Al$_2$C$_4$Mo$_3$Ti$_3$ (P-3m1); PET-MAD-S 1.6 (machine-learned potential); elastic stiffness constant C$_{44}$ 133.4 GPa; VRH Poisson's ratio 0.229; longitudinal wave velocity of the polycrystalline aggregate 7.154 km s⁻¹; isotropic aggregate V$_S$ 4.239 km s⁻¹; θ$_D$^el 603.6 K
6H-ZnS (P63mc), started as P63mc (form 2); r2SCAN+D3(BJ); total energy with respect to the P63mc structure (form 1) -0.23 meV atom⁻¹
Mo2SeTe3, sheet, +1% uniaxial strain in its plane, at right angles to a shortest lattice vector; PBEsol; E(ε) − E(0) 0.844 meV atom⁻¹; 2D uniaxial stress σ (positive in tension) 0.900 N/m
CoPtSi$_2$ (Pm), at 6 gigapascals; PBEsol; longest Pt–neighbour distance in the first coordination sphere 2.908 angstrom; dilatation ΔV/V -2.676 %
NaNbO$_2$ (P3m1); PBE; a-axis length 2.951 angstrom; lattice constant c 12.34 angstrom; D$_{calc}$ 5.277 g/cm³; mean NN distance 2.169 angstrom; smallest separation between any niobium atom and another atom 2.114 angstrom
KAlZr2O6 (Amm2); r2SCAN; volume 18.0 Å^3/atom
GeSi4C5 (P3m1), +1% biaxial strain in the (0001) plane; PBEsol; effective mass of electrons 0.34 mₑ
ordered In$_{0.75}$Al$_{0.25}$ (P-6m2); PBE; D(E) averaged from about 0.2 eV below to about 0.2 eV above E$_F$ 0.456 states/eV per atom; average Fermi velocity 10.99 10⁵ m/s
Mg$_2$O$_3$Zn (I4/mmm); PBEsol; lowest optical-branch frequency at the BZ center (negative for an imaginary mode) 159.9 cm-1; ⟨ε$_∞$⟩ 3.840; mean long-wavelength refractive index 1.960; birefringence Δn (n$_e$ − n$_o$) -0.027
AgNi (P3m1); PBEsol; formation energy 0.21 eV per atom
As$_2$GaIn$_2$Sb (P-3m1), (0001) plane strained biaxially by -1.6%; PBE; lowest optical-branch frequency at the BZ center (negative for an imaginary mode) 54.67 cm-1
BaSr2Zr3O9 (P-3m1); PBEsol (remark: doubtful: it includes the strain energy of another functional's geometry); formation energy -3.38 eV per atom
CrMo$_2$N$_5$Si$_2$ (R3m); PET-OMat-S (machine-learned potential) (remark: not the ground state); volume 9.0 Å^3/atom
SSeTeZn$_3$ (P3m1), (11-20) plane strained biaxially by +3%; Stillinger-Weber (force field); E(ε) − E(0) 17.95 meV atom⁻¹; average in-plane stress (tensile positive) 3.811 GPa
SeTeW (Cm), (001) plane strained biaxially by +0.8%; rVV10; hole effective mass m$_h$* harmonically averaged over directions 1.201 mₑ; E(ε) − E(0) 0.954 meV atom⁻¹; average in-plane stress (tensile positive) 0.772 GPa
SiO2 (P6222), +1.6% biaxial strain in the (10-10) plane, other dimensions held; Tersoff (force field); E(ε) − E(0) 5.806 meV atom⁻¹; average in-plane stress (tensile positive) 3.964 GPa
FeO$_4$Sb (Cmmm), +1.2% [010] uniaxial strain; rSCAN; magnetic moment per atom 0.00 μB/atom
BiIn (P6$_3$mc); PBEsol; lowest optical-branch frequency at the BZ center (negative for an imaginary mode) 17.63 cm-1
ordered W$_{0.25}$Mo$_{0.75}$Te$_2$ (Pmm2); r2SCAN (remark: doubtful); effective mass of electrons 0.52 mₑ
Br$_8$Cs$_4$FeLi (P4/mmm); PET-OMat-S (machine-learned potential); Voigt–Reuss–Hill shear modulus 3.01 GPa; isotropic Young's modulus in the Voigt–Reuss–Hill (VRH) scheme 7.87 GPa; elastic stiffness constant C$_{11}$ 11.46 GPa; elastic stiffness constant C$_{12}$ 3.89 GPa; elastic stiffness constant C$_{13}$ 3.65 GPa; elastic stiffness constant C$_{33}$ 15.85 GPa
NiO$_4$RbS (P2$_1$); r2SCAN; magnetic moment per atom 0.14 μB/atom
GeN$_4$Si$_2$ (Pm), +0.5% [100] uniaxial strain; PBE; a-axis length 7.825 angstrom; b 2.983 angstrom; lattice constant c 7.812 angstrom; D$_{calc}$ 3.882 g/cm³; mean NN distance 1.758 angstrom; min. N–1NN distance 1.730 angstrom
Ag3AsS3 (R3c), -1.5% uniaxial strain along [0001]; PBEsol; hole effective mass m$_h$* harmonically averaged over directions 0.475 mₑ; E(ε) − E(0) 0.182 meV atom⁻¹; axial stress under uniaxial loading (tensile positive) -0.179 GPa
Cd$_9$Lu$_2$Sc (P-3m1); PET-MAD-S 1.6 (machine-learned potential); volume 22.2 Å^3/atom
MoReSe$_4$ (P-6m2); SevenNet-l3i5 (machine-learned potential) (remark: doubtful: it includes the strain energy of another functional's geometry); formation energy -0.36 eV per atom
ordered WSe$_{1.5}$Te$_{0.5}$, ultrathin sheet, +2.25% in-plane uniaxial strain perpendicular to the shortest lattice vector; PBE; E(ε) − E(0) 5.145 meV atom⁻¹; 2D uniaxial stress σ (positive in tension) 2.220 N/m
AgK$_5$S$_3$ (P-62m), (0001) plane strained biaxially by +3%; HSE06@PBE; theoretical energy band gap 2.02 eV
As$_2$S$_6$SnTl$_2$ (P-3), (0001) biaxial strain, ε$_∥$ = +2.4%, ε$_⊥$ = 0; PBE; effective mass of electrons 0.63 mₑ
As$_2$AuK$_5$ (P6$_3$/mmc); HSE06@PBE; theoretical energy band gap 1.02 eV
face-centered cubic Ti; r2SCAN; longitudinal wave velocity of the polycrystalline aggregate 6.040 km s⁻¹; isotropic aggregate V$_S$ 2.942 km s⁻¹; θ$_D$^el 380.2 K [measured: Ti (P63/mmc): longitudinal speed of sound = 6130 m/s (293 K), transverse speed of sound = 3.12 km/s (at room temperature), Debye temperature = 430 K (approximate)]
NbS$_4$Se$_4$TaW$_2$ (P-6m2), (0001) biaxial strain, ε$_∥$ = +1.6%, ε$_⊥$ = 0; WC; D(E) averaged from about 0.4 eV below to about 0.4 eV above E$_F$ 0.401 states/eV per atom
InScSe$_3$ (P6$_3$/mmc); PBEsol; volume 26.2 Å^3/atom